Simulation summary

formula & space group & case & functional & remark & result & lab value \\
\hline
rocksalt InN & Fm$\bar{3}$m & - & GGA-PBE & - & cell volume per atom 13 Å^3/atom & InN (P63mc): volume 15.39 Å³/atom (diffraction) \\
CsAlO2 & Fd-3m & - & GGA-PBEsol & - & static relative permittivity 15 & - \\
GeSiO$_{4}$ & P6$_{3}$ & fixed SnSiO$_{4}$ cell & MACE-MPA-0 (machine-learned potential) & without LO-TO splitting & highest optical phonon frequency at Γ 1050 1/cm & - \\
PtRhW$_{6}$ & P4/mmm & - & MACE-MPA-0 (machine-learned potential) & - & E$_{f}$ 0.1 eV per atom & - \\
Ni$_{9}$Fe$_{2}$Mn & P4/mmm & - & MEAM (force field) & - & elastic stiffness constant C$_{44}$ 103.9 GPa & - \\
MgLiBi & P4/nmm & - & rev-vdW-DF2 & doubtful & frequency of the lowest Γ-point optical mode (negative values denote imaginary frequencies) -148.8 1/cm & - \\
rock-salt AgBr & Fm-3m & - & AM05 & - & hole effective mass m$_{h}$* harmonically averaged over directions 0.534 m_0 & hole mass 1.71 m_e (single crystal, polaron mass; one of two values from band anisotropy, cyclotron resonance) \\
LiMnF3 & R-3c & - & MACE-MPA-0 (machine-learned potential) & not the ground state & cell volume per atom 13 Å^3/atom & - \\